At the SG4 level, TiGeO4 in I-4m2 (-1.2% biaxial strain parallel to (110)) (remark: without LO-TO splitting) shows a top optical phonon of 749 cm⁻¹.

According to r2SCAN, Al2WO6 in P-31m (-2.4% biaxial strain in the (0001) plane) (remark: without LO-TO splitting) has a top optical phonon of 910 cm⁻¹.

At the r2SCAN+D3(BJ) level, Te2As2S in R-3m (pressure: 1 GPa) (remark: without LO-TO splitting) shows a top optical phonon of 237 cm⁻¹.

According to PBEsol, Ba3Sc2O7 (barium scandium oxide) in I4/mmm (remark: without LO-TO splitting) has a top optical phonon of 519 cm⁻¹.

According to PBEsol, PtNi3O6 in R3 (remark: without LO-TO splitting) has a top optical phonon of 603 cm⁻¹.

According to PBEsol, BaLa2SnO6 (barium lanthanum tin oxide) in R3 (uniaxial strain ∥ [0001]: +3%) (remark: without LO-TO splitting) has a top optical phonon of 553 cm⁻¹.

At the MACE-MPA-0 (machine-learned potential) level, ordered In0.2Al0.8As0.4P0.6 in R3m (remark: without LO-TO splitting) shows a top optical phonon of 426 cm⁻¹.

At the PET-OMat-S+D3(BJ) (machine-learned potential) level, ordered Al0.5Ga0.5Te in Cm (remark: without LO-TO splitting) shows a top optical phonon of 372 cm⁻¹.

According to PBEsol, Cu2SiS2Te in Imm2 (remark: without LO-TO splitting) has a top optical phonon of 509 cm⁻¹.

At the PBEsol level, BaPdAu2 in R-3m (remark: without LO-TO splitting) shows a top optical phonon of 179 cm⁻¹.

In experiments on unstrained AgInTe2 (I-42d), the highest zone-centre phonon is 168 cm⁻¹ (far-infrared reflectivity). At the r2SCAN level, AgInTe2 in I-42d (+2.25% uniaxial strain along [110], other dimensions held) (remark: without LO-TO splitting) shows a top optical phonon of 159 cm⁻¹.

At the r2SCAN level, CaLaCu in Cmcm (remark: without LO-TO splitting) shows a top optical phonon of 158 cm⁻¹.

At the PET-OMat-S (machine-learned potential) level, intermetallic Hf2Sn in Cmmm (+2% biaxial strain in (100), no Poisson relaxation) (remark: without LO-TO splitting) shows a top optical phonon of 156 cm⁻¹.

According to HSE06, intermetallic EuLaZn3In in P3m1 (remark: without LO-TO splitting) has a top optical phonon of 173 cm⁻¹.

According to r2SCAN, GdBr2I in Cmcm (remark: without LO-TO splitting) has a top optical phonon of 168 cm⁻¹.

According to HSE06, intermetallic Mg4IrCu in I422 (pressure: 7.5 GPa) (remark: without LO-TO splitting) has a top optical phonon of 340 cm⁻¹.